[DFT-PBEsol] ZnTiCl6 (space group R-3): volume per atom = 21.2 Å^3/atom
[r2SCAN+D3(BJ)] CuGaI4 (space group P2/m): volume per atom = 31.0 Å^3/atom [experimental value: CuGaI4 (I-4): volume 35.91 Å³/atom (diffraction)]
[DFT (LDA)] AlIn3N4 (space group Pm-3m): shear modulus (VRH average) = 123.8 GPa, aggregate Young's modulus Y (VRH) = 308.9 GPa, elastic modulus C11 = 326.9 GPa, elastic modulus C12 = 142.2 GPa, elastic modulus C44 = 150.7 GPa
[WC] Pt2Pd2Si3Ge (space group Pm): average DOS within approximately ±0.2 eV of the Fermi level = 0.279 states/eV per atom
[DFT (LDA)] InS (space group Pnnm), +3.6% (100) biaxial strain: theoretical smallest direct gap = 1.276 eV [experimental value: unstrained InS (orthorhombic, Pnnm): smallest direct gap 2.58 eV (single crystal, 10 K, optical absorption)]
[SevenNet-l3i5 (machine-learned potential)] Ge7Si3 (space group Imm2): E_form = 0.00 eV atom⁻¹
[DFT-r2SCAN] RuWO5 (space group Amm2), -0.75% (100) biaxial strain: electronic DOS g(EF) = 0.235 states/eV per atom
[WC] BiSbN2Cl2 (space group Cmmm): theoretical E_gap = 0.00 eV